First-principles data

Calculations on Hf2Ti2Ru [R-3m] with r2SCAN yield a D(E) averaged from about 0.2 eV below to about 0.2 eV above EF of 0.603 states/eV per atom.

With LDA, we obtain for Cs2SrMnI5Br [I4mm] (remark: doubtful) an electron effective mass m* of 2.30 mₑ.

With r2SCAN, we obtain for NiPSe [Pmn21] a computed band gap of 0.0 eV.

With PBEsol, we obtain for Be2Zn2S3Se [Pm] a static relative permittivity of 9.

Calculations on BeGaAlSe4 [I-4] (-0.8% biaxial strain in the (001) plane) with HSE06 yield a mean atomic volume of 22 Å^3/atom.

With r2SCAN, we obtain for LiCdInSe3 [Cm] ((001) in-plane biaxial strain of -1.2%) a lowest optical phonon frequency at Γ (imaginary shown as negative) of 44.99 cm-1, an average electronic part of the relative permittivity of 5.724 and a directionally averaged long-wavelength refractive index of 2.392.

With r2SCAN, we obtain for FeIn3 [P42/mnm] (on the lattice of RuIn3) a D(E) averaged from about 0.4 eV below to about 0.4 eV above EF of 0.446 states/eV per atom, a near-EF spin polarization of -1.39 % and a maximum site-projected spin moment of 2.475 μB.

With r2SCAN, we obtain for GaAl3As3Sb [P3m1] ((0001) in-plane biaxial strain of -2.4%) (remark: without LO-TO splitting) a highest Γ-point phonon frequency of 391 cm-1.

With GW (G0W0 from HSE06), we obtain for cinnabar (HgS) [P3221] a computed direct gap Eg,dir of 2.673 eV. Measurements on it find a band gap of 2.1 eV (cinnabar (alpha), direct).

Calculations on Zn2Cd3S3Te2 [C2] with r2SCAN yield a direction-averaged hole mass mh (harmonic mean) of 0.334 mₑ, a maximum zone-centre phonon frequency ω_max of the modelled cell of 286.9 cm-1 and a mixing enthalpy with respect to C2 Zn5S3Te2 and C2 Cd5S3Te2 of 9.186 meV/atom.

With SG4, we obtain for K2GaBC2 [C2/m] a computed band gap of 0.0 eV.

Calculations on NaIn2I3 [Immm] ((010) in-plane biaxial strain of -1.5%) with HSE06 yield a computed direct gap Eg,dir of 2.435 eV.

Calculations on CdHgZn2S4 [I-4] with LDA yield an electron effective mass m* of 0.10 mₑ.

With GFN1-xTB (tight binding), we obtain for TlGa4AlP6 [P3m1] a mean atomic volume of 24 Å^3/atom.

Calculations on Rb3Na2I5 [Immm] with r2SCAN+D3(BJ)-ATM yield an electron effective mass m* of 0.31 mₑ.

Calculations on IrAl6Si2 [P-62m] with MACE-MPA-0 (machine-learned potential) yield a shear modulus (VRH average) of 24.94 GPa, a Young's modulus (Voigt–Reuss–Hill average) of 69.23 GPa, an elastic stiffness c11 of 145.9 GPa, an elastic stiffness c12 of 96.31 GPa, an elastic stiffness c13 of 81.53 GPa and an elastic stiffness c33 of 122.8 GPa.

With r2SCAN, we obtain for GeSiCSn [R3m] (remark: without LO-TO splitting) a highest Γ-point phonon frequency of 721 cm-1.

Calculations on MgSnO2 [I4mm] (+1% (100) biaxial strain, out-of-plane dimension fixed) with HSE06+D3 (remark: without LO-TO splitting) yield a highest Γ-point phonon frequency of 581 cm-1.

Calculations on InAl7N5AsP2 [Pm] (uniaxial strain ∥ [010]: +2%, transverse dimensions constant) with PET-OMAD-S (machine-learned potential) yield a lowest optical phonon frequency at Γ (imaginary shown as negative) of 61.80 cm-1.

With SOGGA, we obtain for Pd4InGaAl4 [C2/m] (uniaxial [001] strain of -3%) a D(E) averaged from about 0.2 eV below to about 0.2 eV above EF of 0.250 states/eV per atom, an E(ε) − E(0) of 7.624 meV/atom and a uniaxial stress (+ tensile, − compressive) of -5.011 GPa.

With HSE06, we obtain for Li2CuVS3Se [Cm] an enthalpy of formation of -1.0 eV/atom.

Calculations on HfPtSi [F-43m] (at a pressure of 5 GPa) with r2SCAN (remark: without LO-TO splitting) yield a highest Γ-point phonon frequency of 276 cm-1.

Calculations on burnt lime (CaO) [F-43m] with PBEsol yield an average electronic part of the relative permittivity of 3.335, a directionally averaged long-wavelength refractive index of 1.826 and a double refraction (ne − no) of 0.000. In experiments on CaO (Fm-3m), the electronic permittivity is 3.27. In experiments on CaO (cubic, Fm-3m), the refractive index is 1.837 (293 K).

Calculations on silver sesquioxide (Ag2O3) [Fdd2] with SevenNet-0 (machine-learned potential) yield a mean atomic volume of 14 Å^3/atom. Measurements on Ag2O3 (Fdd2) find a volume of 12.36 Å³/atom (diffraction).